First-principles data

* chromium iron iridium nitride CrFe5Ir2N2 (space group I4/mmm, no. 139): DFT (r2SCAN) (remark: doubtful: the cells may be in different spin or electronic states, so their differences needn't come from the stated change) maximum phonon frequency at Γ (simulation cell) 657.1 cm-1
* TlSbF4 (space group C2, no. 5): DFT (r2SCAN) E_f -2.3 eV per atom
* indium gallium aluminum arsenide InGaAl4As6 (space group P3m1, no. 156): HLE17 CBM effective mass 0.10 m₀
* scandium zinc indium silicide Sc3ZnIn3Si2 (space group P-62m, no. 189): r2SCAN+D3(BJ)-ATM+SOC E_f -0.5 eV per atom
* SnSb2Te4 (space group R-3m, no. 166), (0001) biaxial strain, ε∥ = +2.4%, ε⊥ = 0: r2SCAN+rVV10 mean nearest-neighbour distance 3.088 angstrom, shortest bond length from Sn to its first coordination sphere 3.165 angstrom, maximum distance from Sn to its first-shell neighbors 3.165 angstrom
* rubidium lutetium gallium chloride Rb2LuGaCl6 (space group R-3, no. 148): DFT (r2SCAN) V/N 31 Å³ per atom
* GaPTe3Se (space group P1, no. 1): DFT (r2SCAN) theoretical bandgap 0.6 eV
* BaPdO3 (space group P63mc): hybrid DFT (HSE06) theoretical smallest valence-to-conduction band gap at the same k-point 3.659 eV
* C15 ZrCo2, under uniaxial strain of +1.6% in the [001] direction: TM V/N 13 Å³ per atom; vs measured: unstrained ZrCo2 (Fd-3m): volume 13.89 Å³/atom (diffraction)
* ordered BeZnTe0.5S1.5 (space group Cm, no. 8): DFT (PBEsol) theoretical bandgap 2.0 eV
* ordered Hg0.2Zn0.8S0.2Se0.8 (space group R3m, no. 160): r2SCAN+SOC CBM effective mass 0.10 m₀
* lanthanum iridium bismuth oxide LaIrBiO6 (space group P312, no. 149): hybrid DFT (HSE06) N(E) within ~0.2 eV of EF 0.137 states/eV per atom, spin polarization around the Fermi energy -99.52 %, largest local magnetic moment (spin contribution) 0.606 μB
* ordered Sc2HfAl0.5In0.5C (space group I4/mmm, no. 139): DFT (r2SCAN) E_f -0.7 eV per atom
* manganese germanide Mn2Ge (space group P63/mmc, no. 194): PET-OMat-S (machine-learned potential) (remark: without LO-TO splitting) highest Γ-point phonon frequency 280 cm-1
* Sc2HfCu (space group P4/mmm), +1% uniaxial strain along [001], other dimensions held: HSE12s+SOC theoretical bandgap 0.0 eV
* intermetallic Fe4Ir (space group I4/m, no. 87): DFT (r2SCAN) N(E) within ~0.2 eV of EF 0.484 states/eV per atom, spin polarization around the Fermi energy -15.08 %, largest local magnetic moment (spin contribution) 2.938 μB